First-principles data

## triclinic SrLa$_2$Co$_3$O$_9$ (P$\bar{1}$)
r²SCAN+U results
CBM effective mass: 1.20 mₑ

## cubic Ag$_2$MoO$_4$
r²SCAN results
band gap E$_g$ neglecting spin-orbit coupling (r2SCAN): 2.42 eV
measured: optical gap 3.38 eV (the highest of five samples, the lowest being 3.30 eV, at an unstated temperature, by diffuse reflectance, on a powder)